Simulation summary

Within GGA-PBEsol, Sr₂ScO₃F in P4/nmm is found to have a theoretical E_g of 3.7 eV. As measured, Sr2ScO3F (K2MgF4-type layered perovskite, I4/mmm) has a band gap of 5.38 eV (powder, diffuse reflectance spectroscopy).

Within r2SCAN meta-GGA, wolframite nickel tungstate (+1.5% uniaxial strain parallel to [010]) is found to have a maximum site-projected spin moment of 1.668 μB, a strain energy of 1.261 meV per atom and a uniaxial tensile stress (negative in compression) of 2.729 GPa. Measurements on NiWO4 (P2/c) find an ordered moment of 2.25 μB (for Ni, by neutron diffraction, on a single crystal).

C₁₈H₁₀Cl₂O₂S₂ in P-1 (under 8 GPa pressure) was studied in HSE06+D3, where its theoretical E_g equals 1.7 eV. In the lab, C18H10Cl2O2S2 (P-1) at ambient pressure shows an optical gap of 2.08 eV (295 K, optical spectroscopy).

BaInVF₆ in P3m1 (↑↑ spin arrangement) was studied in HSE12, where its magnetization M equals 0.2 Bohr magnetons per atom.

Bi₃S₃O₂ in I4/mmm (under 1 GPa pressure) was studied in evGW@r²SCAN, where its theoretical E_g equals 0.8 eV.

Within GGA-PBEsol, Cu₂AgInTiSe₄ in P-42m is found to have an electron effective mass m* of 0.67 m_e.

Within TASK, ScGe₂BiTe₅ in P3m1 (biaxially strained by -3% in the (0001) plane) is found to have a theoretical E_g of 0.5 eV.

VPd7 in I4/mmm was studied in LAK, where its theoretical E_g equals 0.0 eV.

Magnéli phase V₉O₁₇ (biaxially strained by -0.75% in the (001) plane) was studied in r²SCAN-L, where its magnetization M equals 0.4 Bohr magnetons per atom.

CaCd in Pnma was studied in optPBE-vdW, where its formation energy from the elements equals -0.4 eV atom⁻¹.

Within r2SCAN meta-GGA, PbZn₄SSe₄ in R3m is found to have an atomic volume of 20 Å3/atom.

Cr₂Fe in Fmmm was studied in MEAM (force field), where its atomic volume equals 12 Å3/atom.

Within HSE06 hybrid DFT, InTlF₆ in R-3 is found to have a theoretical minimum direct band gap of 4.573 eV.

Within optB88-vdW, MnPt₃Co₂ in Pmm2 is found to have a mean density of states in a window of roughly ±0.2 eV centred on E_F of 1.234 states/eV per atom, a spin polarisation near the Fermi level of -22.81 % and a maximum site-projected spin moment of 3.109 μB.

Within GW (G0W0 from r²SCAN), carbon disulfide in P4₂/mnm (under 2 GPa pressure) is found to have a theoretical E_g of 4.8 eV.

Li₈Zn in I4/mmm was studied in PET-OMat-S (machine-learned potential), where its K_0 equals 17 GPa.

Ta4Ir3 in P6/mmm was studied in GGA-PBEsol, where its atomic volume equals 16 Å3/atom.

Within r²SCAN+rVV10, NbMnSb in P4/nmm (remark: doubtful: it includes the strain energy of another functional's geometry) is found to have a formation energy from the elements of 0.0 eV atom⁻¹.

Within MACE-MPA-0 (machine-learned potential), Cd₇Se₃Te₄ in R3m is found to have a min. optical phonon freq. at Γ (imag. as negative) of 16.15 cm^-1.

Within GGA-PBEsol, In₄HgTe₃ in P2/c is found to have an atomic volume of 29 Å3/atom.

Within LAK, Ba₂ZrS₂Te₂ in I4/mmm (-1.5% uniaxial strain parallel to [001]) is found to have a theoretical minimum direct band gap of 0.399 eV.

MnIrO₄ in P2₁ (with the lattice vectors of MnCoO₄) was studied in rVV10, where its mean density of states in a window of roughly ±0.4 eV centred on E_F equals 0.395 states/eV per atom, its spin polarisation near the Fermi level equals 37.81 %, its G_VRH equals 32.29 GPa, its polycrystalline Young's modulus (Hill) equals 88.21 GPa, its maximum site-projected spin moment equals 2.463 μB and its ν_VRH equals 0.366.

MnBeSe₂ in P-4m2 (120° spin spiral) was studied in HSE06 hybrid DFT, where its theoretical E_g equals 2.9 eV.

Within optB86b-vdW, HfPdAgAl in P-43m (remark: doubtful: it includes the strain energy of another functional's geometry) is found to have a formation energy from the elements of -0.5 eV atom⁻¹.

Within PET-MAD-S 1.6+D3(BJ) (machine-learned potential), Cs₂Na₃Br₅ in C2/m is found to have an atomic volume of 34 Å3/atom.

Within HSE06 hybrid DFT, InGaAs₂ in P3m1 is found to have a theoretical E_g of 0.5 eV. In the lab, Ga0.5In0.5As (alloy) shows a band gap of 0.8 eV (polycrystal, 100 K, direct, n = 5e16 to 2.5e18 cm-3, photoconductivity).

Li₁₀Zn₄O₉ in P4₂/nmc (biaxially strained by +1% in the (001) plane) was studied in HSE06 hybrid DFT, where its theoretical E_g equals 4.1 eV.

Within HSE06 hybrid DFT, Fe₃Pt₁₂Al in P4/mmm (biaxially strained by +1.5% in the (001) plane) is found to have a mean density of states in a window of roughly ±0.4 eV centred on E_F of 0.415 states/eV per atom, a spin polarisation near the Fermi level of -7.61 % and a maximum site-projected spin moment of 3.902 μB.

Within PET-OMat-S (machine-learned potential), FeGa2Al6 in P-62m is found to have a G_VRH of 30.42 GPa, a polycrystalline Young's modulus (Hill) of 81.20 GPa, an elastic stiffness constant C11 of 148.6 GPa, an elastic stiffness constant C12 of 58.72 GPa, an elastic stiffness constant C13 of 59.89 GPa and an elastic stiffness constant C33 of 97.33 GPa.

Within HSE06 hybrid DFT, TlPtBiO₆ in P312 (remark: doubtful) is found to have a theoretical E_g of 0.7 eV.

BaGaSiF in P4/nmm was studied in r2SCAN meta-GGA, where its formation energy from the elements equals -1.8 eV atom⁻¹.

Within r2SCAN meta-GGA, BaSiAs₂O₈ in C2/m is found to have an atomic volume of 13 Å3/atom.